At the MACE-MPA-0+D3(BJ) (machine-learned potential) level, AgScPt3O8 (space group R3m) shows a lowest zone-centre optic mode frequency (negative when imaginary) of 87.19 1/cm. At the DFT (PBE) level, MgZnSe2 (space group P63mc) (+3.6% biaxial strain in the (0001) plane, other dimensions held) shows a lowest zone-centre optic mode frequency (negative when imaginary) of 41.90 1/cm. At the PET-MAD-S 1.6 (machine-learned potential) level, Hf5CN4 (space group R-3m) shows a lowest zone-centre optic mode frequency (negative when imaginary) of 74.88 1/cm. At the MACE-MPA-0 (machine-learned potential) level, MgSnS2 (space group P4/mmm) shows a lowest zone-centre optic mode frequency (negative when imaginary) of -40.73 1/cm. Experiment gives unstrained BaF2 (Fm-3m) an electronic permittivity of 2.12 (295 K, infrared reflectivity). At the DFT (PBE) level, frankdicksonite (BaF2) (+0.8% uniaxial strain parallel to [111]) shows a lowest zone-centre optic mode frequency (negative when imaginary) of 159.7 1/cm and a mean high-frequency relative permittivity of 2.329. According to MACE-MPA-0 (machine-learned potential), Ru4PbSi3 (space group R3) has a lowest zone-centre optic mode frequency (negative when imaginary) of 108.2 1/cm. According to MACE-MPA-0 (machine-learned potential), WMo (space group Cmme) (-1% (010) biaxial strain) has a lowest zone-centre optic mode frequency (negative when imaginary) of 109.3 1/cm. According to EAM (force field), L10 AuCu (-1% (001) biaxial strain) has a lowest zone-centre optic mode frequency (negative when imaginary) of 144.7 1/cm. At the PET-OMat-S (machine-learned potential) level, MoPt (space group P-6m2) (-3% (0001) biaxial strain) shows a lowest zone-centre optic mode frequency (negative when imaginary) of 142.0 1/cm. At the SevenNet-0 (machine-learned potential) level, PtNi4Si10 (space group R-3m) shows a lowest zone-centre optic mode frequency (negative when imaginary) of 25.72 1/cm. At the PET-OMat-S (machine-learned potential) level, Sn2SSe (space group P4/mmm) (fixed Cd2SSe cell) shows a lowest zone-centre optic mode frequency (negative when imaginary) of 43.72 1/cm. According to DFT (PBE), CdZn2S3 (space group Imm2) (-0.5% (100) biaxial strain) has a lowest zone-centre optic mode frequency (negative when imaginary) of 61.69 1/cm, a mean high-frequency relative permittivity of 6.040 and a n_avg (long-wavelength limit, mean over directions) of 2.458. At the DFT (PBEsol) level, BAlAsSb (space group P3m1) shows a lowest zone-centre optic mode frequency (negative when imaginary) of 50.90 1/cm. At the PET-OMat-S (machine-learned potential) level, InTlAlAs3 (space group Cm) shows a lowest zone-centre optic mode frequency (negative when imaginary) of 40.68 1/cm. According to DFT (PBEsol), TaFe2Al (space group Fm-3m) (on the lattice of CrFe2Al) has a lowest zone-centre optic mode frequency (negative when imaginary) of 271.8 1/cm. According to PET-OMAD-S (machine-learned potential), Ta2VMoC2 (space group P3m1) has a lowest zone-centre optic mode frequency (negative when imaginary) of 56.30 1/cm. According to MACE-MPA-0 (machine-learned potential), PtCoGeSi (space group P21/m) has a lowest zone-centre optic mode frequency (negative when imaginary) of 81.44 1/cm. According to DFT (PBEsol), B2NAs (space group R3m) (fixed B2NP cell) has a lowest zone-centre optic mode frequency (negative when imaginary) of 203.6 1/cm. At the PET-OMat-S (machine-learned potential) level, HfWO4 (space group P4/mmm) shows a lowest zone-centre optic mode frequency (negative when imaginary) of 123.4 1/cm. At the SevenNet-l3i5 (machine-learned potential) level, Pb2ZrTiO6 (space group Amm2) shows a lowest zone-centre optic mode frequency (negative when imaginary) of 21.08 1/cm. According to r²SCAN+rVV10, BN (space group P-6m2) has a lowest zone-centre optic mode frequency (negative when imaginary) of 54.99 1/cm. At the PET-OMat-S (machine-learned potential) level, defect chalcopyrite ZnIn2Te4 (under 6 GPa pressure) shows a lowest zone-centre optic mode frequency (negative when imaginary) of 42.68 1/cm. At the SevenNet-0 (machine-learned potential) level, CuBiO3 (space group R-3c) shows a lowest zone-centre optic mode frequency (negative when imaginary) of 48.03 1/cm. At the PET-MAD-S 1.6 (machine-learned potential) level, a 2D slab of BiSbSe3 (under an in-plane biaxial strain of +2%) shows a lowest zone-centre optic mode frequency (negative when imaginary) of 39.20 1/cm.